First-principles data

K2Co(SeO4)2·2H2O (space group P-1) was studied in a test of r²SCAN+U's magnetic order (no splitting calculated), where its mean altermagnetic spin-splitting energy calculated with the HSE06 hybrid functional equals 0.000 eV. MgNi4Ga3 (space group Im-3m) was studied in DFT-r2SCAN, where its D_calc equals 7.97 g/cc, its E_hull (compound itself excluded from the hull) equals 22 meV per atom, its cohesion energy equals 3.95 eV atom⁻¹ and its total density of states (TDOS) at EF equals 0.47 per eV per atom. Within constrained RPA (on r²SCAN's bands without spin), Cu3TiCl6 (space group P31m) (bands: r2scan) is found to have an on-site Coulomb repulsion U in the frontier d bands from constrained RPA of 3.4 eV, a constrained-RPA Hund's rule coupling in the frontier d manifold of 0.38 eV, a cRPA U/W ratio of the frontier d bands of 8.09 and a ratio of the intersite electron-transfer energy cost to the hopping-induced orbital broadening of 6.88. Within r²SCAN+U, Ba3NiRuSbO9 (space group P-3m1) is found to have a highest magnetic moment on any atom of 1.73 μ_B, a saturation magnetisation μ_0M_s of 0.00 T and a magnetic energy difference ΔE = E_other − EFM (lowest-energy other order) of -15 meV per magnetic atom. Within DFT-HSE06, Ra2LaBiO6 (space group P4/mnc) is found to have a calculated bandgap energy of 3.6 eV. Within r²SCAN+rVV10, CaO2 (space group C2/c) is found to have a magnetic moment per atom of 0.0 Bohr magnetons per atom. SrGa3 (space group Cmcm) was studied in r²SCAN+rVV10, where its D_calc equals 5.56 g/cc, its E_hull (compound itself excluded from the hull) equals 0 meV per atom, its cohesion energy equals 3.29 eV atom⁻¹ and its total density of states (TDOS) at EF equals 0.28 per eV per atom. Within r²SCAN+rVV10, CrWI6 (space group R3) is found to have a maximum eigenvalue of the hole effective-mass tensor of 2.24 m0, a valence-band DOS effective mass of 2.95 m0, a VB1–VB2 splitting at the VBM of 0.43 eV and a minimum energy spacing between the highest and second-highest valence bands near the band edge of 0.08 eV. Bi2Ge2PoTe4 (space group P3m1) was studied in vdW-DF-cx, where its calculated bandgap energy equals 0.4 eV. spinel Co3O4 was studied in r²SCAN+U, where its D_calc equals 6.05 g/cc. Measurements on Co3O4 (Fd-3m) find a density of 6.11 g/cm³ (cubic, 298 K). Within DFT-r2SCAN, B2 TaW is found to have a V/N of 17 Å³/atom. NdRh6InB2 (space group Fm-3m) was studied in DFT-r2SCAN (remark: 4f moments left out; the magnetic order is undecided), where its magnetic moment per atom equals 0.1 Bohr magnetons per atom. Within r²SCAN+D4, SiBr2Cl (space group C2/m) is found to have a D_calc of 2.84 g/cc and an E_hull (compound itself excluded from the hull) of 14 meV per atom. Within DFT-PBE, TiV2Sb (space group P42/mmc) is found to have a D_calc of 7.09 g/cc, an E_hull (compound itself excluded from the hull) of 52 meV per atom, a cohesion energy of 4.92 eV atom⁻¹ and a total density of states (TDOS) at EF of 1.38 per eV per atom. Within DFT-PBE, PtIn (space group P213) is found to have a calculated bandgap energy of 0.0 eV. MnBe2C2 (space group P-3m1) was studied in DFT-r2SCAN, where its E_f equals 0.0 eV atom⁻¹. Within DFT-PBE, DyMg7 (space group Pmmn) is found to have a V/N of 24 Å³/atom. Within DFT-r2SCAN, KNa2VO4 (space group Pmn21) is found to have a V/N of 16 Å³/atom. LaCoO3 (space group R-3c) (no spin) was studied in r²SCAN+U, where its V/N equals 11 Å³/atom. As measured, LaCoO3 (Pm-3m) has a volume of 11.15 Å³/atom (diffraction). Within r²SCAN+rVV10, FeZrI (space group P-3m1) (nonmagnetic calculation) is found to have a D_calc of 6.53 g/cc, a cohesion energy of 4.52 eV atom⁻¹ and a total density of states (TDOS) at EF of 1.423 per eV per atom. Within r²SCAN+U, MgFeSi2O6 (space group I4/m) is found to have a highest magnetic moment on any atom of 3.47 μ_B, a saturation magnetisation μ_0M_s of 0.00 T and a magnetic energy difference ΔE = E_other − EFM (lowest-energy other order) of -11 meV per magnetic atom. Within r²SCAN+U, tetragonal bilayer Ruddlesden–Popper La3Ni2O7 (remark: the magnetic order is undecided) is found to have a magnetic moment per atom of 0.2 Bohr magnetons per atom. chalcopyrite LiInTe2 was studied in HSEsol, where its V/N equals 32 Å³/atom. Mn3Co6Ge2As (space group I4/mmm) was studied in DFT-r2SCAN, where its V/N equals 12 Å³/atom. Within r²SCAN+rVV10, Na2TcI6 (space group R-3) is found to have a highest magnetic moment on any atom of 2.37 μ_B, a saturation magnetisation μ_0M_s of 0.00 T and a magnetic energy difference ΔE = E_other − EFM (lowest-energy other order) of -8 meV per magnetic atom. Cd(NH3)I2 (space group Cm) was studied in DFT-HSE06, where its calculated Eg (direct) equals 3.19 eV. Within r²SCAN+U, Ni2FeOF5 (space group Pca21) is found to have an E_f of -2.2 eV atom⁻¹. Within DFT-r2SCAN, InS (space group Pnnm) is found to have a V/N of 25 Å³/atom. When it is measured, the volume is 23.29 Å³/atom (diffraction). Within DFT-r2SCAN, Re3SbS3 (space group R-3) is found to have a B0 of 64 GPa. LiV3O4 (space group I4/mmm) was studied in r²SCAN+rVV10, where its highest magnetic moment on any atom equals 1.85 μ_B and its saturation magnetisation μ_0M_s equals 0.00 T. NiSe (space group P4/nmm) was studied in r²SCAN+rVV10, where its highest magnetic moment on any atom equals 0.73 μ_B, its saturation magnetisation μ_0M_s equals 0.00 T, its absolute value of the spin polarization at EF equals 0.0 % and its magnetic energy difference ΔE = E_other − EFM (lowest-energy other order) equals -19.2 meV per magnetic atom. Fe4F13 (space group Cm) was studied in r²SCAN+U, where its magnetic moment per atom equals 0.1 Bohr magnetons per atom.